Simulation summary

MgPb2Sn2S5 (Imm2) by GGA-PBEsol => volume 23.4 Å^3/atom
Zr2Ag2AlGa (P-6m2) by HSE12s => theoretical band gap 0.00 eV
NbVRh2Pt2Zn2 (C222) by SevenNet-l3i5 (machine-learned potential) (remark: without LO-TO splitting) => highest-frequency Γ mode without LO–TO splitting 213 cm^-1
Mo2Ni (I4/mcm) by HSE => theoretical band gap 0.00 eV
Cu2Sn2As3Sb (C2) by GGA-PBEsol => heat of formation 0.04 eV per atom
B2 rhodium aluminide (Pm-3m), -1% uniaxial strain along [110] by r²SCAN (remark: without LO-TO splitting) => highest-frequency Γ mode without LO–TO splitting 301 cm^-1
vacancy-ordered double perovskite cesium platinum iodide by r²SCAN (remark: without LO-TO splitting) => highest-frequency Γ mode without LO–TO splitting 174 cm^-1 [lab value: highest zone-centre phonon 180 cm⁻¹ (powder, far-infrared ATR-FTIR)]
Pt3SiGe (Cmcm) by WC => average DOS within approximately ±0.4 eV of the Fermi level 0.373 states/eV per atom
zircon-type lutetium orthovanadate (I41/amd), at 6 GPa by GGA-PBEsol (remark: without LO-TO splitting) => highest-frequency Γ mode without LO–TO splitting 939 cm^-1 [lab value: LuVO4 (I41/amd) at ambient pressure: highest zone-centre phonon 901 cm⁻¹ (Raman)]
CrMn2Ni (P4/mmm), +0.75% uniaxial strain along [100] by GGA-PBEsol (remark: doubtful) => volume 11.4 Å^3/atom
CsIF6 (R-3) by HSE => theoretical Eg (direct) 5.308 eV
CuMnSb (P4/nmm) by GGA-PBEsol => frequency of the lowest Γ-point optical mode (negative values denote imaginary frequencies) 84.26 cm^-1
ordered Hg0.25Zn0.75S (Cm) by HSE => lattice parameter a 14.53 angstrom, lattice constant b 3.908 angstrom, unit-cell edge length c 6.797 angstrom, density ρ 5.098 g/cc, mean nearest-neighbor separation 2.374 angstrom, conventional unit-cell parameter β 117.6 degrees
TiMo3S6Te2 (P3m1), +3% biaxial strain in the (0001) plane, other dimensions held by rVV10 => theoretical band gap 0.00 eV
Sc6Co3In2Ga (Cmmm) by PBEsol+DMFT => maximum PM-phase persistent d-shell moment 0.456 μ_B, max. instantaneous d moment 1.476 μ_B, quasiparticle mass enhancement factor m*/mb 1.603
MgP2 (I4122) by SCAN => theoretical band gap 1.62 eV